{"compound": "monoclinic Mo5Se8Te2", "space_group": "No. 8", "system": "2D slab, 1 layer", "method": "rVV10", "formation enthalpy [eV/atom]": -0.41}
{"compound": "orthorhombic BaAg2VSe4", "space_group": "No. 23", "method": "r2SCAN", "remark": "doubtful: it includes the strain energy of another functional's geometry", "formation enthalpy [eV/atom]": -0.94}
{"compound": "Ta8SeS3", "space_group": "I4mm", "method": "mBEEF", "remark": "doubtful: it includes the strain energy of another functional's geometry", "formation enthalpy [eV/atom]": -0.49}
{"compound": "Pd3PtZnCd", "space_group": "I4/mmm", "method": "WC", "remark": "doubtful: it includes the strain energy of another functional's geometry", "formation enthalpy [eV/atom]": -0.33}
{"compound": "orthorhombic Sn2Ge6Se6TeS", "space_group": "No. 44", "method": "r2SCAN", "formation enthalpy [eV/atom]": -0.18}
{"compound": "orthorhombic tin diselenide", "space_group": "No. 43", "observed": "SnSe2 (P-3m1): formation enthalpy = -124.7 kJ/mol (298 K)", "method": "WC", "remark": "doubtful: it includes the strain energy of another functional's geometry", "formation enthalpy [eV/atom]": -0.21}
{"compound": "orthorhombic WVO4", "space_group": "No. 31", "method": "r2SCAN+rVV10", "remark": "doubtful: it includes the strain energy of another functional's geometry", "formation enthalpy [eV/atom]": -2.44}
{"compound": "Sr2CaLaTe4", "space_group": "P2/m", "method": "HSE06", "formation enthalpy [eV/atom]": -1.85}
{"compound": "monoclinic Ba3CaSn2Sb4", "space_group": "No. 5", "method": "r2SCAN", "remark": "doubtful: it includes the strain energy of another functional's geometry", "formation enthalpy [eV/atom]": -0.85}
{"compound": "monoclinic Rb4AuBr2Cl", "space_group": "No. 10", "method": "rVV10", "remark": "doubtful: it includes the strain energy of another functional's geometry", "formation enthalpy [eV/atom]": -1.61}
{"compound": "La2Zn3Ag5", "space_group": "C2", "method": "PBEsol+D3", "remark": "doubtful: it includes the strain energy of another functional's geometry", "formation enthalpy [eV/atom]": -0.22}
{"compound": "Sc6Zn5Si", "space_group": "Cmmm", "method": "HSE06", "formation enthalpy [eV/atom]": -0.46}
{"compound": "orthorhombic Hf3ZrAu4In2", "space_group": "No. 38", "method": "r2SCAN+rVV10", "formation enthalpy [eV/atom]": -0.55}
{"compound": "YScAlInN4", "space_group": "Cm", "method": "SCAN", "remark": "doubtful: it includes the strain energy of another functional's geometry", "formation enthalpy [eV/atom]": -1.27}
{"compound": "orthorhombic MgZn3SeTe3", "space_group": "No. 25", "method": "GAM", "formation enthalpy [eV/atom]": -0.42}
{"compound": "monoclinic HfZr2TiS4O4", "space_group": "No. 5", "method": "SevenNet-l3i5 (machine-learned potential)", "formation enthalpy [eV/atom]": -2.14}
{"compound": "trigonal Ca2CdO3", "space_group": "No. 164", "method": "PBEsol", "formation enthalpy [eV/atom]": -2.42}
{"compound": "cubic ScNi", "space_group": "No. 221", "observed": "formation enthalpy = -89.3 kJ/mol, or -0.463 eV per atom (give or take 0.024, by direct synthesis calorimetry)", "method": "r2SCAN", "formation enthalpy [eV/atom]": -0.48}
{"compound": "rhombohedral SnAsSe3", "space_group": "No. 160", "system": "2D slab, 1 layer", "method": "rev-vdW-DF2", "formation enthalpy [eV/atom]": -0.17}
{"compound": "tetragonal AgCu5Zn4", "space_group": "No. 123", "method": "LDA", "remark": "doubtful: it includes the strain energy of another functional's geometry", "formation enthalpy [eV/atom]": -0.07}
{"compound": "tetragonal Sc3Pt2In", "space_group": "No. 123", "method": "PET-OMat-S (machine-learned potential)", "formation enthalpy [eV/atom]": -0.97}
{"compound": "hexagonal BaHfAs2", "space_group": "No. 194", "method": "PET-OMat-S (machine-learned potential)", "formation enthalpy [eV/atom]": -1.04}
{"compound": "monoclinic Pd2GeO6", "space_group": "No. 12", "system": "2D slab, 1 layer", "method": "r2SCAN+D3(BJ)-ATM", "formation enthalpy [eV/atom]": -0.82}
{"compound": "cubic IrRhIn2", "space_group": "No. 225", "method": "r2SCAN", "formation enthalpy [eV/atom]": -0.33}
{"compound": "triclinic Rb2Al2Se3S", "space_group": "No. 1", "method": "LAK", "formation enthalpy [eV/atom]": -1.37}
{"compound": "monoclinic CsAuSe3", "space_group": "No. 15", "method": "PBEsol", "formation enthalpy [eV/atom]": -0.47}
{"compound": "orthorhombic KAgO2", "space_group": "No. 63", "method": "MACE-MPA-0 (machine-learned potential)", "formation enthalpy [eV/atom]": -0.82}
{"compound": "CsLaSnF6", "space_group": "P321", "method": "rSCAN", "remark": "doubtful: it includes the strain energy of another functional's geometry", "formation enthalpy [eV/atom]": -3.48}
{"compound": "rhombohedral Fe4Ni", "space_group": "No. 166", "method": "SOGGA", "remark": "doubtful: it includes the strain energy of another functional's geometry", "formation enthalpy [eV/atom]": 0.15}
{"compound": "tetragonal La2AgCu", "space_group": "No. 123", "method": "mBEEF", "remark": "doubtful: it includes the strain energy of another functional's geometry", "formation enthalpy [eV/atom]": -0.26}
{"compound": "orthorhombic SrMg5In6", "space_group": "No. 65", "method": "PBEsol", "formation enthalpy [eV/atom]": -0.17}
{"compound": "triclinic In2Ga2B4As5P3", "space_group": "No. 1", "method": "MACE-MPA-0+D3(BJ) (machine-learned potential)", "formation enthalpy [eV/atom]": 0.01}